Computed values

wurtzite MnTe (11-20) (P63mc) (d_slab = 8.9 Å) was studied in DFT (LDA) (remark: not the ground state), where its workfunction equals 4.81 eV. Measurements on MnTe (P63mc) find a work function of 4.2 eV (film, UPS). Within DFT-HSE06, the (110) surface of Hf3Zr2CN4 (I4/mmm) (4.5 Å film) is found to have a workfunction of 2.68 eV. Al1 Rh8 (110) (I4/mmm) (d_slab = 5.7 Å) was studied in DFT-HSE06, where its workfunction equals 4.75 eV. A (100)-oriented film of Ga3 Mg4 Pt2 (~14 Å thick, indexed on the ordered crystal's axes, outermost Mg replaced by In) was studied in DFT-r2SCAN, where its workfunction equals 4.32 eV. Cr1 Mo1 Ta4 (110) (P4/mmm) (d_slab = 11.2 Å) was studied in r2SCAN+rVV10, where its workfunction equals 4.82 eV. Within DFT-PBEsol, Lu1 Pb2 (001) (I4/mmm) (d_slab = 11.0 Å) is found to have a workfunction of 4.36 eV. A (101)-oriented film of Ca1 Pt5 Y4 (slab thickness ca. 10 Å, Miller indices {510} referred to the underlying cubic lattice) was studied in N12, where its workfunction equals 3.37 eV. Fe1 Ti2 (110) (I4/mmm) (d_slab = 12.5 Å) was studied in DFT-r2SCAN, where its workfunction equals 4.17 eV. Within DFT-HSE06, the (11-20) surface of CrMoCN (P3m1) (5.6 Å film) is found to have a workfunction of 4.22 eV. The (001) surface of Ti3Ni (Cmcm) (8.2 Å film) was studied in DFT-r2SCAN, where its workfunction equals 3.91 eV. Within DFT-r2SCAN, the (11-20) surface of Sc4C2SbTe (P-6m2) (3.4 Å film) is found to have a workfunction of 3.17 eV. B1 NpS (001) (d_slab = 8.1 Å) was studied in HISS (remark: doubtful: this k-mesh is coarse for a metal), where its workfunction equals 1.99 eV.